Calculated properties

- tetragonal intermetallic Pd6AgBi [P4/mmm, no. 123]: r²SCAN unit-cell parameter a 5.644 Å, lattice constant c 4.096 Å, D_calc 12.16 g cm⁻³, average nearest-neighbor distance 2.804 Å, mean Pd–neighbor distance (12 nearest neighbors) 2.847 Å
- tetragonal intermetallic SrNi4Sn2 [I4/mcm, no. 140]: r²SCAN unit-cell parameter a 7.835 Å, lattice constant c 7.726 Å, D_calc 7.840 g cm⁻³, average nearest-neighbor distance 2.611 Å, shortest nearest-neighbor distance 2.493 Å; vs experimental value: a = 7.892, c = 7.748 Å (cell quoted from ICSD entry 418131)
- trigonal ScAl5N6 (scandium aluminum nitride) [P31m, no. 157], (10-10) facet, film thickness 4.8 Å: HLE16 E_vac − E_CBM 3.38 eV
- trigonal WNb6CN6 [P3m1, no. 156]: HSE compression modulus 359 GPa
- tetragonal intermetallic Sc4PdGa3(110) slab [P4/mmm, no. 123], film thickness 4.7 Å: r²SCAN average nearest-neighbor distance 2.791 Å, distance between the top and bottom atomic planes of the slab 2.684 Å, shortest nearest-neighbor distance 2.660 Å
- Cr4Fe [C2/m]: GGA-PBEsol unit-cell parameter a 11.62 Å, unit-cell parameter b 3.978 Å, lattice constant c 2.406 Å, D_calc 7.952 g cm⁻³, average nearest-neighbor distance 2.406 Å, interaxial angle β in the conventional cell 97.89 °
- triclinic Y6SbP2Se3 [P-1, no. 2]: BEEF-vdW density of electronic states g(E) within roughly 0.4 eV on either side of the Fermi level 0.336 states/eV per atom
- rhombohedral RbScIn2Cl6 (rubidium scandium indium chloride) [R3, no. 146], neutral Sc-on-In antisite (ScIn) (site 2 of 2), 40-site supercell: r²SCAN M_tot per cell 1.997 μ_B, largest on-site spin moment 0.565 μ_B
- Cr2GaC [R-3m], (11-20) surface, 4.3 Å film: r²SCAN (remark: doubtful: it includes the strain energy of another functional's geometry) specific surface energy 2.24 J/m^2
- hexagonal Pu2O3: vdW-DF2 (remark: doubtful: it includes the strain energy of another functional's geometry) E_f -3.36 eV atom⁻¹; vs experimental value: formation enthalpy = -1715.4 kJ/mol (beta)
- monoclinic ZnCd4STe4 [Cm, no. 8], Br substituting for Te (BrTe) (site 2 of 4), on 1 of 12 sublattice sites: vdW-DF3-opt2 (remark: doubtful: it includes the strain energy of another functional's geometry) energy of substitution 0.01 eV
- monoclinic Sc8Te9Se3 [Pm, no. 6]: HSE calculated bandgap energy 0.67 eV